DFT results

compound & space group & case & method & remark & result & lab value \\
\hline
YAuO$_2$ (10$\bar{1}$0) surface & P6$_3$/mmc & 6.1 Å thick film & DFT (PBEsol) & - & EA 2.85 eV & - \\
WFe$_2$Ni (100) surface & I$\bar{4}$m2 & 5.4 Å thick film & SOGGA & - & magnetic moment 0.99 μB/atom & - \\
ordered LaSe$_{0.8}$S$_{0.2}$ & I4/mmm & - & DFT (PBEsol) & - & elastic stiffness constant C$_{33}$ 200.2 GPa; elastic stiffness constant C$_{44}$ 18.20 GPa; ν (Hill average) 0.299; longitudinal sound velocity v$_l$ (polycrystalline) 4.451 km/s; shear sound speed (polycrystalline) 2.382 km/s; Debye temperature from elastic constants 264.9 K & - \\
CdHg7S4Se4 & Pm & Ag substituting for Hg (site 4 of 7), 1 in 14 & HSE06 hybrid DFT & - & calculated largest energy gap near the Fermi level 0.205 eV; calculated highest occupied to lowest unoccupied eigenvalue gap 0.000 eV & - \\
LaRh$_4$Sn$_6$ & I$\bar{4}$2m & - & DFT (PBEsol) & - & ΔH$_f$ -0.64 eV atom⁻¹ & - \\
HfSn$_3$S$_6$Se$_2$ & P3m1 & neutral native tin interstitial, 36 atoms/cell & r2SCAN+rVV10 & doubtful: the moment doesn't fit the electron count, so bands are partly filled on this k-mesh & total spin magnetic moment of the cell 0.584 μB; maximum spin magnetic moment on a single atom 0.041 μB & - \\
YRu$_2$CP & C2/c & - & rev-vdW-DF2 & - & mean density of states in a window of roughly ±0.4 eV centred on E$_F$ 0.363 states/eV per atom & - \\
Ge$_3$Te$_4$ & R$\bar{3}$m & 2D form, 2 monolayers & r2SCAN meta-GGA & - & workfunction 4.86 eV & - \\
Hf$_3$Ti$_2$W & Cmmm & - & HSE06 hybrid DFT & - & calculated band gap E$_g$ 0.00 eV & - \\
In3AlAs2Sb2 & Pmm2 & - & HSE06 hybrid DFT & - & calculated largest energy gap near the Fermi level 0.511 eV; calculated highest occupied to lowest unoccupied eigenvalue gap 0.511 eV & - \\
SrAl & C2/m & - & DFT-LDA & - & mean density of states in a window of roughly ±0.4 eV centred on E$_F$ 0.731 states/eV per atom & - \\
UBC (100) surface & Cmcm & 3.6 Å thick film & SG4 & doubtful: it includes the strain energy of another functional's geometry & surface energy σ 2.79 J/m2 & - \\
ordered Ga$_{0.8}$Al$_{0.2}$Sb (100) surface & I$\bar{4}$ & 19.4 Å thick film & WC & - & valence band maximum below the vacuum level 4.65 eV & - \\
ordered Mg$_{0.5}$Cd$_{0.5}$In$_2$O$_4$ & C2/m & titanium incorporated on the indium sublattice (6-fold site), on 1 of 8 sublattice sites & MACE-MPA-0 (machine-learned potential) & - & ΔE$_{sub}$ -3.66 eV & - \\
As$_2$Se$_3$ & C2/m & titanium incorporated on the arsenic sublattice (6-fold site), x_Ti = 4.17% & HSE06 hybrid DFT & doubtful: a missing or small moment may come from starting with too little spin, or none & calculated highest occupied to lowest unoccupied eigenvalue gap 0.000 eV & - \\
Cr4Ga & I4/m & - & mBEEF & doubtful: the average over energy may be far from the value at the Fermi level itself, and can even change the other way & mean density of states in a window of roughly ±0.4 eV centred on E$_F$ 0.644 states/eV per atom & - \\
ordered In$_{0.5}$Ga$_{0.5}$Se & Pmma & cadmium incorporated on the indium sublattice, on 1 of 8 sublattice sites & HSE06+D3(BJ) & - & calculated largest energy gap near the Fermi level 0.951 eV; calculated highest occupied to lowest unoccupied eigenvalue gap 0.000 eV & - \\
TiSnS$_3$Se & Imm2 & tellurium incorporated on the selenium sublattice, on 1 of 6 sublattice sites & HSE06 hybrid DFT & - & ΔE$_{sub}$ 0.60 eV & - \\
HT-TiPtGe & Pnma & (001) surface, 15.0 Å film & r2SCAN+SOC & - & workfunction 4.44 eV & - \\
BiNbO$_4$ & I4$_1$/a & - & r2SCAN meta-GGA & - & mean atomic volume 13.4 Å3/atom & BiNbO4 (P-1): volume 13.55 Å³/atom (diffraction) \\
Pt$_2$AgTe$_3$ & P$\bar{3}$m1 & neutral tellurium antisite on the platinum site (next to 2 Ag and 4 Te), 36 atoms/cell & r2SCAN meta-GGA & - & mean density of states in a window of roughly ±0.4 eV centred on E$_F$ 0.251 states/eV per atom & - \\
Y3PdZn2 & P4/mmm & - & SG4 & - & mean density of states in a window of roughly ±0.2 eV centred on E$_F$ 0.698 states/eV per atom & - \\
Zr3RhGa5 & P-62m & (10-10) surface, 17.2 Å film & r2SCAN meta-GGA & - & mean distance to the closest neighbouring atom 2.611 Å; slab thickness between the outermost nuclei 15.86 Å; minimum distance between any two atoms 2.523 Å & - \\
ZnO & - & - & r2SCAN+SOC & - & mean atomic volume 11.8 Å3/atom & volume 11.90 Å³/atom (298 K, diffraction) \\